DFT results

trigonal AgInSn (11-20) surface in P3m1, 6.7 Å film; DFT (PBEsol) (remark: doubtful); DOS within ~0.2 eV of EF: 0.337 states/eV per atom
ScAlN2 in P4/mmm; DFT (PBE); volume: 10.2 Å3/atom
trigonal NbWS3Se in P3m1; PBE+D3(BJ) (remark: doubtful); DOS within ~0.4 eV of EF: 0.392 states/eV per atom
monoclinic ordered Ba0.5Sr0.5Al2Ga2 in C2/m; DFT (PBE); DOS within ~0.4 eV of EF: 0.311 states/eV per atom
Ga2AsP in Cm, (010) surface, 5.9 Å film; DFT (PBEsol); specific surface energy: 0.74 J m⁻²
Ga7AlAs8 in Pm; r2SCAN meta-GGA; cell parameter a: 6.589 Å; length of lattice vector b: 7.990 Å; cell length c: 6.920 Å
rhombohedral ScGa2AlO6 in R3, Si at the Ga position (site 2 of 2), 1 in 8; DFT (PBE); computed maximum gap around the Fermi energy: 3.305 eV; computed E_LUMO − E_HOMO: 0.000 eV
orthorhombic Li2Sr2CTe (100) surface in Pmn21, 8.2 Å film; HSE06@PBE; electron affinity χ: 2.13 eV
monoclinic zirconium tetrachloride (ZrCl4) in P2/c; DFT (PBEsol); computed VBM–CBM gap: 3.51 eV
rhombohedral GaAlO3 (11-20) surface in R3c, 9.8 Å film; DFT (PBEsol); computed VBM–CBM gap: 2.27 eV [expt.: GaAlO3 (alloy, R-3c): band gap 6.45 eV (film, XPS energy-loss onset)]
trigonal TaNbCN in P3m1; PW91; DOS within ~0.4 eV of EF: 0.371 states/eV per atom
rhombohedral SrCu4As2 in R-3m; optB88-vdW; DOS within ~0.4 eV of EF: 0.208 states/eV per atom
bcc tantalum (001) surface, 16.4 Å film; DFT (PBEsol); specific surface energy: 2.80 J m⁻² [expt.: Ta (Im-3m): mean surface energy 2.5 J/m² (at the melting point)]
tetragonal Na2CdSnS4 (001) surface in I-42m, 6.6 Å film; PBE+D3(BJ); E_vac − E_VBM: 6.45 eV
trigonal Zn6S2SeTe3 in P3m1, neutral Te vacancy (site 3 of 3), 36-atom cell; DFT (PBEsol); average outward breathing displacement of the defect's nearest neighbours: -0.407 Å; greatest distance moved by any host atom: 0.694 Å
monoclinic Hg2ZnSSe2 (010) surface in Cm, 4.2 Å film; DFT (PBE); E_vac − E_VBM: 5.60 eV
tetragonal NaCuSe in P4/nmm; MACE-MPA-0 (machine-learned potential); volume: 19.3 Å3/atom [expt.: volume 19.11 Å³/atom (diffraction)]
rhombohedral PtCuAl4 in R-3m, neutral Al vacancy (4-fold site), 24-atom cell, from the pure elements; r2SCAN meta-GGA (remark: doubtful: a label or description may not fit the structure that was computed); defect formation energy: 2.17 eV
corundum-type indium oxide (0001) surface, 9.7 Å film; HSE06@PBE; electron affinity χ: 4.83 eV [expt.: In2O3 (Ia-3): electron affinity 4.5 eV]
monoclinic InSb3SeTe5 in Pm, isolated sheet, 2 layers; PBE+D3(BJ) (remark: doubtful); electron affinity χ: 4.58 eV
InGaS2 in Pmn21, (100) surface, 5.7 Å film; LAK; computed smallest valence-to-conduction band gap at the same k-point: 1.131 eV
hexagonal La2Al2I in P63/mmc, neutral La vacancy, 30-atom cell; DFT (PBEsol); DOS within ~0.4 eV of EF: 0.556 states/eV per atom
aluminum (Al), (110)-cut slab, about 10 Å thick; DFT (PBEsol); cell parameter a: 2.838 Å; length of lattice vector b: 4.014 Å; mean nearest-neighbour distance: 2.783 Å; separation of the outermost nuclei along the surface normal: 8.379 Å
monoclinic Ti3MoSi8 in C2; AM05; DOS within ~0.4 eV of EF: 0.427 states/eV per atom
monoclinic NbS2Cl2 in C2/m, neutral S-on-Cl antisite defect, 30-atom cell; HSE06@PBE; computed maximum gap around the Fermi energy: 0.979 eV; computed E_LUMO − E_HOMO: 0.814 eV; net μ_spin per cell: 0.999 Bohr magnetons; largest single-site spin moment (m_max): 0.322 Bohr magnetons [expt.: undoped NbS2Cl2 (C2/m): band gap 1.89 eV (single crystal, 298 K, indirect, optical absorption)]
antifluorite Mg2Ge in Fm-3m; B3LYP; computed maximum gap around the Fermi energy: 1.279 eV; computed E_LUMO − E_HOMO: 1.279 eV [expt.: band gap 0.54 eV (antifluorite, 298 K)]
ordered WS1.5Se0.5, isolated sheet; HSE06@PBE (remark: doubtful); E_vac − E_VBM: 5.56 eV
ScPt3, (111)-cut slab, about 9 Å thick, with Zn for the outermost Sc; DFT (PBE); work function φ: 4.98 eV
tetragonal BaAg2As2 in I4/mmm; DFT (PBEsol); volume: 22.7 Å3/atom [expt.: volume 23.02 Å³/atom (295 K, diffraction)]
monoclinic AgP2SbSe6 in C2, isolated sheet, 1 layer; r2SCAN+rVV10; electron effective mass m*: 0.52 m_0
titanium (Ti), (10-10)-cut slab, about 13 Å thick; WC; DOS within ~0.2 eV of EF: 1.246 states/eV per atom
α-GeTe in R3m; DFT (PBE); cell parameter a: 4.227 Å; cell length c: 10.91 Å [expt.: a = 4.16, c = 10.677 Å (powder XRD)]